DFT results

According to AM05, Ni2FeTaO6 (R3) has a direction-averaged hole mass mh (harmonic mean) of 2.233 m_0 and a highest spin moment of any atom of 3.828 Bohr magnetons. At the HSE06 level, KIn2TiCl6 (R3) (-1% [1-100] uniaxial strain) shows a highest spin moment of any atom of 0.888 Bohr magnetons. According to LDA, iron(III) selenide (R-3c) (remark: doubtful: it includes the strain energy of another functional's geometry) has a ΔEf of -0.37 eV per atom. According to LDA, Cs2Cu2Cd2Se3S (Cm) has a calculated VBM–CBM gap of 1.54 eV. At the PBEsol level, Rb2VSeCl5 (I4mm) shows a median photon energy of the optical transitions of 3.001 eV. According to revTPSS, MgAu2Ga (Fm-3m) has a volume of 16.7 A^3/atom. In the lab, MgAu2Ga (P63/mmc) shows a volume of 17.91 Å³/atom (297 K, diffraction). At the vdW-DF2 level, Yb4Bi2O (I4/mmm) (remark: 4f levels left out) shows a direction-averaged hole mass mh (harmonic mean) of 0.112 m_0, a Voigt–Reuss–Hill shear modulus of 31.26 GPa, a Hill-averaged Young's modulus of 76.39 GPa, an elastic constant C11 of 96.58 GPa and an elastic constant C12 of 20.32 GPa. At the r2SCAN level, ordered Hf0.25Ti0.75Se2 (C2/m) shows a smallest first-neighbour distance of selenium of 2.514 angstrom and a longest Se bond length in the first coordination shell of 2.688 angstrom. According to r2SCAN+SOC, Zr5Se4 (I4/m) has a volume of 22.2 A^3/atom. According to r2SCAN, Ta3TiW2C3 (P3m1) (remark: doubtful: the cell is unstable against strain in DFT) has a bulk modulus B of 271 GPa. At the MACE-MPA-0 (machine-learned potential) level, Ba2AuN (R-3m) (remark: without LO-TO splitting) shows a highest optical phonon frequency at Γ of 276 cm-1. At the PBEsol level, Pb2GaO3Br (P4/nmm) (at 9 GPa) shows a volume of 15.1 A^3/atom. According to r2SCAN, MoRuIrO6 (P-3m1) (P-3m1 atomic arrangement with 0% mixed pairs) has a ρ_calc of 9.188 g/cc, an average nearest-neighbor distance ⟨dNN⟩ of 2.086 angstrom, a cell length a of 3.489 angstrom and a c-axis lattice parameter of 16.64 angstrom. According to rev-vdW-DF2, orthorhombic silicon diselenide (biaxially strained by +3% in the (001) plane) has a softest optical mode frequency at q = 0 (negative if unstable) of 43.77 cm-1. According to optPBE-vdW, RuNi2Cu3 (Pm) (remark: doubtful: it includes the strain energy of another functional's geometry) has a ΔEf of 0.11 eV per atom. At the LDA level, VSnO4 (I4_1md) (FM configuration) (remark: doubtful: the cell isn't fully relaxed) shows a net magnetization of 0.17 μB/atom. According to HSE06, Sc2HfN3 (P-3m1) has a density of electronic states g(E) within roughly 0.2 eV on either side of the Fermi level of 0.144 states/eV per atom. At the PBEsol level, TaW2Ti4Nb2 (C2/m) shows a softest optical mode frequency at q = 0 (negative if unstable) of 91.25 cm-1. At the r2SCAN level, Ta2Zn (Fmmm) (-1% [010] uniaxial strain) shows an optical reflectance for 589 nm light of 52.10 %, a refractive index n (λ = 589 nm) of 2.924, a k at 589 nm of 3.003, a refractive index n (λ = 193 nm) of 1.515 and a k at 193 nm of 2.329. According to HSE06+D3, C2Cl4N3P (Cmcm) (biaxially strained by -0.75% in the (010) plane) has a cell length a of 7.235 angstrom, a unit cell dimension b of 12.93 angstrom, a c-axis lattice parameter of 8.701 angstrom, a ρ_calc of 1.948 g/cc, an average nearest-neighbor distance ⟨dNN⟩ of 1.553 angstrom and a smallest first-neighbour distance of carbon of 1.306 angstrom. At the GW (G₀W₀@PBE) level, Cd4GeSiO8 (P2/m) shows a calculated VBM–CBM gap of 1.84 eV. According to optB88-vdW, Mn6Bi2P (P-62m) (non-spin-polarized) has a density of electronic states g(E) within roughly 0.2 eV on either side of the Fermi level of 2.403 states/eV per atom. According to HSE06, alpha-cristobalite germanium dioxide (biaxially strained by +2.4% in the (100) plane) has a calculated VBM–CBM gap of 5.52 eV. Experiment gives unstrained GeO2 (rutile, P42/mnm) a band gap of 4.68 eV. According to PBE0, BaSrTl2I6 (R3) (uniaxial ε_[0001] = +4.5%, ε⊥ = 0) has a calculated VBM–CBM gap of 4.95 eV.